[DFT (PBEsol)] beta-zirconium monosilicide, +2.4% strain along [010], no Poisson relaxation (remark: without LO-TO splitting): top optical phonon = 394 cm⁻¹
[MACE-MPA-0 (machine-learned potential)] Nb5WC3 (P3m1) (remark: without LO-TO splitting): top optical phonon = 562 cm⁻¹
[EAM (force field)] Cu1 Pt1 (P4/mmm) (remark: without LO-TO splitting): top optical phonon = 239 cm⁻¹
[DFT (PBEsol)] Ag3 Hg2 In3 Te8 (P-4) (remark: without LO-TO splitting): top optical phonon = 166 cm⁻¹
[N12] Au1 Pd1 (Pmma) (remark: without LO-TO splitting): top optical phonon = 185 cm⁻¹
[DFT (PBEsol)] Ruddlesden-Popper Ba2SnO4 (I4/mmm), +1% uniaxial strain along [110] (remark: without LO-TO splitting): top optical phonon = 589 cm⁻¹
[MACE-MPA-0+D3(BJ) (machine-learned potential)] Cl6 Lu1 Sb1 (C2) (remark: without LO-TO splitting): top optical phonon = 257 cm⁻¹
[DFT (PBEsol)] C1 Si2 (C2/m) (remark: without LO-TO splitting): top optical phonon = 961 cm⁻¹
[DFT (PBEsol)] MgAlGaSnAs4 (I-4) (remark: without LO-TO splitting): top optical phonon = 329 cm⁻¹
[MACE-MPA-0+D3(BJ) (machine-learned potential)] digallium trisulfide (Ga2S3) (C2/m) (remark: without LO-TO splitting): top optical phonon = 387 cm⁻¹ [expt.: Ga2S3 (Cc): highest zone-centre phonon = 411 cm⁻¹ (powder, infrared spectroscopy)]
[r2SCAN+D4] zinc-blende aluminium arsenide (F-43m) (remark: without LO-TO splitting): top optical phonon = 362 cm⁻¹ [expt.: highest zone-centre phonon = 363 cm⁻¹ (zinc blende, Raman)]
[r2SCAN+D4] Ag1 Cs3 K2 Sb2 (R-3m) (remark: without LO-TO splitting): top optical phonon = 180 cm⁻¹